PBEsol run on Hf2ZnN [P63/mmc], at 3 GPa finished: calculated band gap = 0.00 eV
PBEsol run on Ti2Ru2NiCuAl2 [P-4m2] finished: density of states within about 0.2 eV of the Fermi level = 0.705 states/eV per atom
PBEsol run on NbZr₄TiN₆ [P4mm] finished: density of states within about 0.4 eV of the Fermi level = 0.367 states/eV per atom, shear modulus (Hill average) = 162.3 GPa, Young's modulus (Hill average) = 407.5 GPa, elastic constant C11 = 496.8 GPa, elastic constant C12 = 236.7 GPa, elastic constant C13 = 112.6 GPa
r2SCAN+SOC run on palladium monotelluride (PdTe) [Cmcm] finished: volume = 23.2 Å³/atom [experimental value: PdTe (P63/mmc): volume = 21.17 Å³/atom (diffraction)]
PET-MAD-S 1.6 (machine-learned potential) run on Ti₂CSi [P6₃/mmc] (remark: without LO-TO splitting) finished: highest zone-center phonon = 590 cm-1
LDA run on CsInI₂ [R3̄m] finished: electron effective mass = 0.39 m_e
MACE-MPA-0 (machine-learned potential) run on MgYNO [Pmc21] finished: shear modulus (Hill average) = 51.94 GPa, Young's modulus (Hill average) = 135.8 GPa, Poisson's ratio (Hill average) = 0.307, longitudinal speed of sound in a polycrystal = 6.754 km/s, transverse speed of sound in a polycrystal = 3.564 km/s, elastic Debye temperature = 486.0 K
LDA run on PbGeTe₄ [I422] (remark: without LO-TO splitting) finished: highest zone-center phonon = 162 cm-1
PBEsol on HSE06 bands + spin-orbit coupling run on ordered Ga₀.₅Al₀.₅P [P4̄m2] finished: electron mobility at 300 K (mean over directions) = 239.3 cm²/(V s), electron mobility at 300 K (in the basal plane) = 189.8 cm²/(V s), electron mobility at 300 K (along c) = 338.2 cm²/(V s), hole mobility at 300 K (mean over directions) = 140.5 cm²/(V s), hole mobility at 300 K (in the basal plane) = 143.2 cm²/(V s), hole mobility at 300 K (along c) = 135.2 cm²/(V s)
HSE06 run on Ti₄Al₃ [P6/mmm], +3% shear strain between [1-100] and [0001] finished: calculated band gap = 0.00 eV
HISS run on LaPd₄Zn [Cmmm], -1.5% biaxial strain in the (100) plane finished: density of states within about 0.2 eV of the Fermi level = 0.254 states/eV per atom, energy relative to the unstrained cell = 5.254 meV/atom, mean in-plane stress, positive in tension = -3.158 GPa
HSE06 run on NaLiS [P4₂/mmc] finished: volume = 19.7 Å³/atom
MACE-MPA-0 (machine-learned potential) run on Sc₂MnAuC [P4/mmm], at 6 GPa (remark: not the ground state; without LO-TO splitting) finished: highest zone-center phonon = 616 cm-1
HLE17 run on Mg₂Be₃STe₄ [R3m] finished: electron effective mass = 0.37 m_e
HSE06+BSE run on gallium orthovanadate (GaVO₄) [F4̄3m] finished: binding energy of the lowest direct exciton = 2.774 eV, energy of the lowest bright exciton = 3.133 eV, refractive index at 589 nm with excitons = 1.763
PBEsol run on ordered Cd₀.₂₅Zn₀.₇₅Se₀.₅S₀.₂₅Te₀.₂₅ [Cm] finished: electron effective mass = 0.09 m_e
PBEsol run on Sr2AlTaO6 [I4/m], on the lattice of Sr2AlBiO6 finished: calculated smallest direct gap = 3.568 eV
r2SCAN run on KNa3C4N4 [Fmm2] (remark: doubtful) finished: electron effective mass = 2.17 m_e
AM05 run on RbBaP [P63/mmc] (remark: without LO-TO splitting) finished: highest zone-center phonon = 174 cm-1
SevenNet-0 (machine-learned potential) run on ordered Ta₀.₅Nb₀.₅C [R3m] finished: volume = 11.6 Å³/atom
r2SCAN run on ordered AlP₀.₅Sb₀.₅ [Pmc2₁] finished: lowest optical phonon at the zone centre (negative if imaginary) = 58.45 cm⁻¹
PBEsol run on LiLaNCl [R3m] finished: long-wavelength refractive index (mean over directions) = 2.332, birefringence (extraordinary less ordinary index) = -0.540
EAM (force field) run on Ti₂CuNi₃Al₂ [P4̄m2] (remark: without LO-TO splitting) finished: highest zone-center phonon = 309 cm-1
PBEsol run on K₂PtS₂ [Cmc2₁], at 2 GPa finished: calculated smallest direct gap = 1.736 eV